## C50H60N4S2 (P-1, triclinic), at 4 GPa
HSE06+D3(BJ) results
remark: doubtful: the cell isn't fully relaxed
V/N: 8 Å³/atom
measured: C50H60N4S2 (P-1) at ambient pressure: volume = 9.71 Å³/atom (293 K, diffraction)

## perovskite SrFeO3
optB88-vdW results
net magnetization: 0.7 μ_B/atom
measured: saturation moment per atom = 0.7 μB (in a saturating field, 4 K, pulsed-field magnetization along [111])

## Hf3Pb (Cmcm, orthorhombic)
PBEsol results
DOS within ~0.2 eV of E_F: 0.782 states/eV per atom

## triclinic Mg2V2O7, +1% uniaxial strain along [010], other dimensions held
HISS results
remark: doubtful
average electron effective mass: 4.47 m0

## Cu2InSn (Pmc21)
HSE06 results
calculated bandgap: 0.0 eV

## In5GaAlSb7 (R3m, rhombohedral)
HSE06 results
calculated bandgap: 0.0 eV

## Ag2RuBr6 (R-3, rhombohedral)
SevenNet-l3i5 (machine-learned potential) results
remark: doubtful: it includes the strain energy of another functional's geometry
formation enthalpy: -0.4 eV/atom

## Zr4TiIn5 (P4/mmm, tetragonal)
AM05 results
R at 589 nm: 48.07 %
refractive index at 589 nm: 3.149
optical extinction coefficient at a wavelength of 589 nm: 2.653
refractive index at 193 nm: 0.804
optical extinction coefficient at a wavelength of 193 nm: 2.661

## W5TaNi2 (P-4m2, tetragonal)
r²SCAN+rVV10 results
V/N: 15 Å³/atom

## Ir5GaAl4 (P4/mmm, tetragonal), on the lattice of Co5GaAl4
r2SCAN results
single-crystal elastic constant C33: 768.4 GPa
single-crystal elastic constant C44: 252.9 GPa
ν_H: 0.316
speed of sound (longitudinal, polycrystalline): 7.005 km/s
isotropic aggregate V_S: 3.634 km/s
θ_D from elastic constants: 539.6 K

## IrO2 (P4_2/mnm, tetragonal)
HSE06 results
V/N: 10 Å³/atom
measured: volume = 10.68 Å³/atom (diffraction)

## C10H8BCl2N2 (P-1, triclinic)
HSE06+D3 results
calculated bandgap: 0.3 eV

## Pd4InGa5 (Cm, monoclinic), +4.5% shear strain between [010] and [100]
rMS-RPBEl results
DOS within ~0.2 eV of E_F: 0.277 states/eV per atom
E(ε) − E(0): 4.002 meV atom⁻¹
shear component of the stress tensor: 1.821 GPa

## Ta3CoBi (P2_1/m, monoclinic)
r2SCAN results
formation enthalpy: 0.2 eV/atom

## Fr2Ni2Br3Cl3 (R-3m, rhombohedral), on the lattice of Fr2Pd2Br3Cl3
HSE06 results
largest local spin magnetic moment μ_spin: 1.748 μ_B

## Ru4CoNi3 (Imm2, orthorhombic)
PBEsol results
lattice parameter a: 2.616 Å
unit-cell edge length b: 16.21 Å
lattice constant c: 4.528 Å
D_calc: 11.06 g/cm3
average nearest-neighbour interatomic distance: 2.516 Å
minimum distance from Ru to its nearest neighbors: 2.506 Å

## Ba4Ge3O10 (I4/mmm, tetragonal)
SOGGA11 results
remark: doubtful: it includes the strain energy of another functional's geometry
formation enthalpy: -1.8 eV/atom

## Co3NiS6 (R-3)
PBEsol results
V/N: 14 Å³/atom

## stannite Cu2CdGeSe4, +2% biaxial strain in the (001) plane
PBEsol results
remark: doubtful
avg. in-plane stress (+ = tension): 1.272 GPa

## BaZrAs2 (P6_3/mmc, hexagonal), -1% biaxial strain in the (10-10) plane
r2SCAN results
lattice constant c: 14.67 Å
D_calc: 5.929 g/cm3
average nearest-neighbour interatomic distance: 2.886 Å
minimum distance from As to its nearest neighbors: 2.774 Å
maximum distance from As to its first-shell neighbors: 2.790 Å
strain along the (10-10) plane normal: 0.846 %

## ZnBr3 (C2, monoclinic)
vdW-DF2 results
remark: doubtful: it relaxed to a cell whose proportions differ from the given one's by over 8%
average electron effective mass: 1.77 m0

## HfZrSnSe6 (P312, trigonal)
rev-vdW-DF2 results
arithmetic mean of the Voigt and Reuss shear moduli: 17.19 GPa
VRH Young's modulus: 43.48 GPa
single-crystal elastic constant C11: 90.44 GPa
single-crystal elastic constant C12: 28.51 GPa
single-crystal elastic constant C13: 13.84 GPa
single-crystal elastic constant C33: 29.89 GPa

## C6H5BrN2 (P-1, triclinic)
PET-MAD-S 1.6+D3(BJ) (machine-learned potential) results
V/N: 12 Å³/atom

## YPo (P6_3/mmc, hexagonal)
PET-MAD-S 1.6 (machine-learned potential) results
single-crystal elastic constant C44: 30.48 GPa
ν_H: 0.271
speed of sound (longitudinal, polycrystalline): 3.417 km/s
isotropic aggregate V_S: 1.916 km/s
θ_D from elastic constants: 201.0 K